r2SCAN+rVV10 run on BaZnAsP (P4/nmm, No. 129) finished: magnetic moment per atom = 0.0 Bohr magnetons per atom
r2SCAN+rVV10, for the best-conducting or the mean polarisation run on Y3Ge2S3 (I4/mmm, No. 139) (remark: above a zero of ε1 at 2.20 eV that is too damped to count) finished: lowest plasmon energy (best-conducting or mean polarization) = 17.75 eV
PBEsol run on RaMg (Pm-3m) finished: enthalpy of formation = 0.0 eV atom⁻¹
r2SCAN run on RbCu2Te2 (I4/mmm, No. 139) finished: ρph(300 K) along the best-conducting direction (r2SCAN) = 28.79 μΩ·cm, ρ_max/ρ_min over crystal directions in r2SCAN = 19.00, electrical resistivity due to phonon scattering at 77 K, calculated with Ziman's formula and the r2SCAN functional = 9.16 μΩ·cm, temperature coefficient of resistivity (TCR) due to electron-phonon scattering at 300 K, calculated with r2SCAN = 0.342 % per K, Drude relaxation time at 300 K (r2SCAN) = 13.1 fs, unscreened plasma frequency ωp from the r²SCAN functional = 2.98 eV
r2SCAN run on ZrTc2 (Fd-3m) finished: V/N = 17 Å3/atom [observed: ZrTc2 (P63/mmc): volume = 17.01 Å³/atom (diffraction)]
PBEsol run on ZrZnIn2 (P4/mmm, No. 123) finished: density ρ = 8.23 g/cm³, Fermi-level density of states = 0.27 per eV per atom
r2SCAN run on Zn4B6O13 (I-43m, No. 217) finished: V/N = 9 Å3/atom [observed: volume = 9.07 Å³/atom (160 K, diffraction)]
PBEsol run on olivine-type calcium thiosilicate finished: V/N = 24 Å3/atom